Simulation summary

r2SCAN gives Sc2NiSb (space group Amm2) (remark: without LO-TO splitting) a maximum zone-center phonon frequency (no LO-TO splitting) of 243 cm-1.
PBEsol predicts that Ga<sub>8</sub>PAs<sub>3</sub>Sb<sub>4</sub> (space group R3m, no. 160) (remark: without LO-TO splitting) has a maximum zone-center phonon frequency (no LO-TO splitting) of 342 cm-1.
PBEsol predicts that LiZn<sub>2</sub>ScSe<sub>4</sub> (space group I-42m, no. 121) (remark: without LO-TO splitting) has a maximum zone-center phonon frequency (no LO-TO splitting) of 355 cm-1.
PBEsol predicts that ordered Sn<sub>0.125</sub>Ge<sub>0.25</sub>Si<sub>0.625</sub> (space group Pmm2, no. 25) (remark: without LO-TO splitting) has a maximum zone-center phonon frequency (no LO-TO splitting) of 461 cm-1.
Experimentally, ZnGeN2 (Pna21) has a highest zone-centre phonon of 785.9 cm⁻¹ (single crystal, polarized micro-Raman). r2SCAN gives ZnGeN<sub>2</sub> (space group R-3m, no. 166) (remark: without LO-TO splitting) a maximum zone-center phonon frequency (no LO-TO splitting) of 658 cm-1.
PBEsol predicts that Li2Zn3 (space group P-3m1) (remark: without LO-TO splitting) has a maximum zone-center phonon frequency (no LO-TO splitting) of 426 cm-1.
PET-OMat-S (machine-learned potential) gives HfMo5Ga2 (space group P-4m2) (remark: without LO-TO splitting) a maximum zone-center phonon frequency (no LO-TO splitting) of 281 cm-1.
rVV10 gives BiSb<sub>3</sub>SeTe<sub>5</sub> (space group Pm, no. 6) (remark: without LO-TO splitting) a maximum zone-center phonon frequency (no LO-TO splitting) of 156 cm-1.